Simulation summary

Crystal & Symmetry & measured & Theory & Remark & Result \\
\hline
Rb2ScSbS4 & P2/m & - & r²SCAN & - & crystal density 3.722 g/cm3; nearest-neighbor distance averaged over all atoms 2.821 Å; unit-cell edge length a 6.932 Å; lattice constant b 3.951 Å; cell parameter along the c axis 7.910 Å; ∠(a, c) of the conventional cell 106.4 deg \\
Ca2TeSeS2 & Pmm2 & - & rev-vdW-DF2 & - & crystal density 3.829 g/cm3; nearest-neighbor distance averaged over all atoms 2.809 Å; unit-cell edge length a 3.926 Å; lattice constant b 3.959 Å; cell parameter along the c axis 9.792 Å; average Ca-site bond length (9 nearest neighbors) 3.250 Å \\
Cr2VHf2N5 & No. 160 & - & GGA-PBEsol & doubtful & crystal density 10.03 g/cm3; nearest-neighbor distance averaged over all atoms 2.103 Å; unit-cell edge length a 3.102 Å; cell parameter along the c axis 34.69 Å; average Hf-site bond length (6 nearest neighbors) 2.184 Å \\
Hf3S2Te4 & No. 156 & - & r2SCAN+rVV10 & - & crystal density 7.342 g/cm3; nearest-neighbor distance averaged over all atoms 2.730 Å; unit-cell edge length a 3.849 Å; cell parameter along the c axis 19.57 Å; average Hf-site bond length (6 nearest neighbors) 2.768 Å \\
Pt8Zr & No. 139 & a = 8.411, c = 3.96 Å (polycrystal, X-ray diffraction at room temperature) & r²SCAN & - & crystal density 19.34 g/cm3; nearest-neighbor distance averaged over all atoms 2.797 Å; unit-cell edge length a 8.449 Å; cell parameter along the c axis 3.974 Å; average Zr-site bond length (12 nearest neighbors) 2.801 Å \\
YSeCl & No. 59 & - & HSE06+D3 & - & crystal density 3.857 g/cm3; nearest-neighbor distance averaged over all atoms 2.711 Å; unit-cell edge length a 4.044 Å; lattice constant b 5.607 Å; cell parameter along the c axis 7.722 Å; average Y-site bond length (6 nearest neighbors) 2.780 Å \\
RbCuF6 & R-3m & - & HSE & - & crystal density 3.387 g/cm3; nearest-neighbor distance averaged over all atoms 1.923 Å; unit-cell edge length a 7.730 Å; cell parameter along the c axis 7.476 Å; average Cu-site bond length (6 nearest neighbors) 1.763 Å \\
Ru2PtTiSi4 & No. 6 & - & r²SCAN & - & crystal density 8.064 g/cm3; nearest-neighbor distance averaged over all atoms 2.426 Å; unit-cell edge length a 5.689 Å; lattice constant b 3.112 Å; cell parameter along the c axis 6.484 Å; ∠(a, c) of the conventional cell 90.42 deg \\